First-principles data

| Crystal | Symmetry | System | Method | Remark | Result | lab value |
|---|---|---|---|---|---|---|
| Ni5Pd2Fe2 | C2/m | -1.5% (010) biaxial strain | HSE06 | - | magnetic moment per atom 1.3 μB/atom | - |
| VRbCs2OF5 | I4mm | - | PET-OMat-S (machine-learned potential) | - | frequency of the lowest Γ-point optical mode (negative values denote imaginary frequencies) 19.56 cm-1 | - |
| Ti2Sn | P63/mmc | +3.6% shear strain between [1-100] and [0001] | PET-MAD-S 1.6 (machine-learned potential) | - | total energy per atom referenced to zero strain 4.037 meV/atom; shear stress 1.950 GPa | - |
| FeCo4Pt | F-43m | on the lattice of NbCo4Pt | WC | - | N(E) within ~0.2 eV of EF 1.323 states/eV per atom; spin polarization near EF -79.16 %; highest spin magnetic moment among all atomic sites 2.914 μB | - |
| Au2SnS2Se | Cmc21 | - | PBEsol | - | bulk modulus B0 15 GPa | - |
| Ag4Au5 | I4/mmm | - | OFR2 | - | computed bandgap 0.0 eV | - |
| In6YLu | P4/mmm | - | LAK | doubtful: it includes the strain energy of another functional's geometry | heat of formation -0.4 eV per atom | - |
| monoclinic zirconia | P2_1/c | under +3% shear between [010] and [100] | HSE06 | - | computed direct gap Eg,dir 5.343 eV; total energy per atom referenced to zero strain 4.338 meV/atom; shear stress 3.939 GPa | unstrained ZrO2 (monoclinic, P21/c): smallest direct gap = 5.3 eV (electron energy loss spectroscopy) |
| K2GeBr6 | I4/m | - | r²SCAN | - | shear modulus (VRH average) 5.34 GPa; E_VRH 14.25 GPa; c11 24.79 GPa; c12 5.52 GPa; c13 11.97 GPa | - |
| Al3Ni2Ru4Ti3 | P3m1 | - | PET-OMat-S (machine-learned potential) | - | θD from the mean sound velocity 485.2 K | - |
| PtCsFrH2 | I4mm | - | r²SCAN | - | volume per atom 27 Å³/atom | - |
| LaTi2B2 | I4/mmm | - | PBEsol+DMFT | - | maximum dynamically screened moment of a d shell in the paramagnetic state 0.205 μB; largest instantaneous d-shell moment m_inst 1.579 μB; quasi-particle mass in units of the bare band mass 1.163 | - |